PdNiGeSi [Pmn21], -2% equibiaxial strain in (001) | DFT (PBEsol) | atomic volume: 14 Å3/atom
HgSTe4 [Pmmn], at a pressure of 1.5 GPa | DFT (PBEsol) | atomic volume: 27 Å3/atom
cubic SrTiO3 [Pm-3m], -4.5% biaxial strain in the (001) plane | DFT (PBE) | atomic volume: 12 Å3/atom; vs lab value: unstrained SrTiO3 (Pm-3m): volume = 11.91 Å³/atom (diffraction)
TiNbO4 [P-4m2], at 3 GPa | DFT (PBEsol) | atomic volume: 10 Å3/atom
hcp copper, at a pressure of 3 GPa | EAM (force field) | atomic volume: 12 Å3/atom; vs lab value: Cu (Fm-3m) at ambient pressure: volume = 11.81 Å³/atom (diffraction)
WAl2 [Fm-3m] | EAM (force field) | atomic volume: 22 Å3/atom
Ni2CuSn [Fm-3m] | DFT (PBE) | atomic volume: 13 Å3/atom; vs lab value: volume = 13.05 Å³/atom (diffraction)
YCuTi2O6 [Pmn21] | r2SCAN meta-GGA | atomic volume: 11 Å3/atom